Computed values

When the (11-20) facet of Sc2PBi [R-3m, rhombohedral] (film thickness 3.8 Å) is calculated with BEEF-vdW (remark: doubtful: it includes the strain energy of another functional's geometry), the surface energy is 0.86 J/m^2. When CrSbS3 [Pnma, orthorhombic] is calculated with r2SCAN, the length of lattice vector a is 8.883 Å, the cell length b is 3.644 Å and the length of lattice vector c is 12.90 Å. Experiment gives it a = 8.665, b = 3.619, c = 12.872 Å (diffraction, on the paper's own axes). We ran r2SCAN on V_{Sc}^× (6-fold site) in CaMgSc4O8 [R3m, rhombohedral] (periodic cell with 28 atoms) and found that its net spin magnetization integrated over the cell is 3 μ_B and its largest single-site spin moment (m_max) is 0.751 μ_B. We ran r2SCAN+rVV10 on Cu_{Si} (site 2 of 3) in orthorhombic BaSi2 (1/16 substitution) and found that its calculated energy separation between the highest filled and lowest empty states is 0.000 eV. When Mg2Sc2Pd3Pt9 [I4/mmm, tetragonal] is calculated with MACE-MPA-0 (machine-learned potential), the G_VRH is 67.58 GPa, the VRH-averaged elastic modulus E is 177.9 GPa, the ω_max(Γ) of the simulation cell is 250.5 1/cm, the formation energy referenced to the P4/mmm phases of MgScPd6 and MgScPt6 is -8.382 meV/atom, the isotropic Poisson ratio (VRH) is 0.316 and the vL (polycrystal) is 4.177 km s⁻¹. When Ge substituting for O (4-fold site) in Ca2Ga2O5 [Ima2] (1 in 20) is calculated with r2SCAN+rVV10, the substitution energy is 8.99 eV. When V_{Hf}^× in HfZrPd2Cu2Al2 [P-4m2, tetragonal] (supercell size: 32 atoms, reference: pure elements) is calculated with r2SCAN+SOC (remark: doubtful: it includes the strain energy of another functional's geometry), the formation energy is 1.66 eV. We ran TM on the (111) surface of Cu2P [Fm-3m] (12.5 Å film) (remark: doubtful: it includes the strain energy of another functional's geometry) and found that its surface energy is 0.91 J/m^2. When YLu2Au5 [Amm2] is calculated with PET-OMAD-S (machine-learned potential), the G_VRH is 40.42 GPa, the VRH-averaged elastic modulus E is 107.2 GPa, the ω_max(Γ) of the simulation cell is 170.7 1/cm, the isotropic Poisson ratio (VRH) is 0.326, the vL (polycrystal) is 3.322 km s⁻¹ and the polycrystalline shear wave velocity is 1.689 km s⁻¹. When a film, in (110) orientation, of MgAuIn (~9 Å thick) is calculated with HSE06, the calculated band gap is 0.00 eV. We ran MACE-MPA-0 (machine-learned potential) on P_{As} in HfZrAs2S2 [C2, monoclinic] (1/10 substitution) and found that its substitution energy is -0.33 eV. When V_{Ce}^× in CeOsSi3 [I4mm, tetragonal] (periodic cell with 25 atoms) is calculated with rVV10, the N(E) within ~0.4 eV of EF is 1.291 states/eV per atom.